{"formula": "TiZr₂Hf₂N₅", "sg": "#107", "xc": "PET-OMAD-S (machine-learned potential)", "C44 [GPa]": 105.7, "Hill-averaged Poisson ratio": 0.256, "longitudinal wave speed c_L in a polycrystal [km s⁻¹]": 6.704, "aggregate shear-wave velocity V_S [km s⁻¹]": 3.840, "elastic-constant Debye temperature T_D [K]": 567.9}
{"formula": "Ga2TeSe", "sg": "P-6m2", "xc": "SevenNet-0+D3(BJ) (machine-learned potential)", "C44 [GPa]": 7.00}
{"formula": "tellurium", "sg": "#152", "xc": "GGA-PBEsol", "remark": "doubtful", "C44 [GPa]": 45.49, "Hill-averaged Poisson ratio": 0.236, "longitudinal wave speed c_L in a polycrystal [km s⁻¹]": 3.202, "aggregate shear-wave velocity V_S [km s⁻¹]": 1.883, "elastic-constant Debye temperature T_D [K]": 195.6, "measured": "C44 = 32.7 GPa (single crystal), Poisson's ratio = 0.33 (hexagonal), longitudinal speed of sound = 2610 m/s (hexagonal, 293 K), transverse speed of sound = 1.41 km/s (polycrystal, 98% dense, ultrasonic pulse-echo), Debye temperature = 153 K (trigonal)"}
{"formula": "MoTa₂", "sg": "#164", "xc": "EAM (force field)", "C44 [GPa]": 78.22, "Hill-averaged Poisson ratio": 0.325, "longitudinal wave speed c_L in a polycrystal [km s⁻¹]": 4.748, "aggregate shear-wave velocity V_S [km s⁻¹]": 2.418, "elastic-constant Debye temperature T_D [K]": 313.0}